DFT results

compound	space group	system	functional	remark	result	measured
Ba2GeS4	P2_1/m, no. 11	-	PBEsol	-	formation enthalpy -1.5 eV per atom	-
SrPbMgO2ICl	Cm, no. 8	in the unit cell of SrPbCdO2ICl	PBEsol	without LO-TO splitting	maximum zone-center phonon frequency (no LO-TO splitting) 573 cm-1	-
CaNiSn	P4/nmm, no. 129	-	OFR2	-	mean atomic volume 22 Å³ per atom	-
WCo3In2	P4/mmm, no. 123	-	SCAN+rVV10	-	electronic density of states near the Fermi level (within about 0.2 eV) 0.808 states/eV per atom	-
RbCd4P2As	R-3m, no. 166	-	MACE-MPA-0 (machine-learned potential)	-	formation enthalpy -0.2 eV per atom	-
Hf5Pd	P4/mmm, no. 123	-	r2SCAN	-	bulk modulus B 118 GPa	-
Mg2PbGeN4	Pmn2_1, no. 31	-	r2SCAN	doubtful	ε_∞ (isotropic average) 6.377; n_∞ (orientational average) 2.525	-
YNbSe4	C2/c, no. 15	(010) plane strained biaxially by +2%	PBEsol	-	calculated band gap 0.0 eV	-
HfNbTi2C4	Pmm2	-	PET-OMAD-S (machine-learned potential)	without LO-TO splitting	maximum zone-center phonon frequency (no LO-TO splitting) 692 cm-1	-
KMgBiCl6	P312, no. 149	-	PBEsol	-	bulk modulus B 15 GPa	-
MgRhCu2	I4/mmm, no. 139	-	LDA	-	formation enthalpy -0.1 eV per atom	-
CaCu2Sn2	C2/m, no. 12	-1.5% uniaxial deformation along [001]	PBEsol	-	wavenumber of the lowest-lying optical phonon at the Brillouin zone centre (negative if imaginary) 95.71 cm-1	-
NiCu2Al	I4/mmm, no. 139	-	SCAN+rVV10	-	electronic density of states near the Fermi level (within about 0.2 eV) 0.398 states/eV per atom; average Fermi velocity 7.365 10⁵ m/s	-
HfPd2Si2	I4/mmm, no. 139	-	PET-OMAD-S (machine-learned potential)	-	wavenumber of the lowest-lying optical phonon at the Brillouin zone centre (negative if imaginary) 100.0 cm-1	-
IrRhPt10	I4/mmm, no. 139	pressurized to 3 GPa	r2SCAN	-	volume strain ε_V -1.043 %	-
Sn4ZnSe5	I4	-	LDA	-	mean atomic volume 24 Å³ per atom	-
CdZn3S4	Amm2, no. 38	(001) plane strained biaxially by -1.6%	B3LYP	-	calculated direct band gap 3.112 eV	Cd0.25Zn0.75S (alloy, P63mc): band gap = 3.2 eV (film, optical absorption)
NiAs-type BeTe	P6_3/mmc, no. 194	-	r2SCAN	-	electronic density of states near the Fermi level (within about 0.2 eV) 0.141 states/eV per atom; energy relative to zinc blende 568.4 meV/atom	-
orthorhombic SiS2	Ibam	-	HSE06+D3	-	calculated band gap 4.0 eV	-
LiAg3ZrSe4	P-43m	-	LDA+U	-	orientationally averaged effective hole mass (harmonic average) 0.535 m0; G_VRH 16.43 GPa; VRH-averaged elastic modulus E 43.44 GPa; elastic stiffness coefficient c11 72.38 GPa; elastic stiffness coefficient c12 24.90 GPa	-
BaCdSn2Se4	C2/m, no. 12	-	PBEsol	without LO-TO splitting	maximum zone-center phonon frequency (no LO-TO splitting) 167 cm-1	-
Sc2RuIr	Fm-3m, no. 225	-	PET-OMAD-S (machine-learned potential)	-	G_VRH 70.74 GPa; VRH-averaged elastic modulus E 184.1 GPa; elastic stiffness coefficient c11 271.5 GPa; elastic stiffness coefficient c12 95.34 GPa; elastic stiffness coefficient c44 61.06 GPa; VRH Poisson's ratio 0.301	-
Ti4S3O3	C2, no. 5	-	PBEsol+DMFT	-	largest long-lived d-shell local moment in the paramagnetic state 0.301 μ_B; largest instantaneous d-shell magnetic moment 1.447 μ_B; quasi-particle mass in units of the bare band mass 1.424	-
La2O2Se	I4/mmm, no. 139	-	PET-OMat-S (machine-learned potential)	-	mean atomic volume 21 Å³ per atom	La2O2Se (P-3m1): volume = 20.44 Å³/atom (diffraction)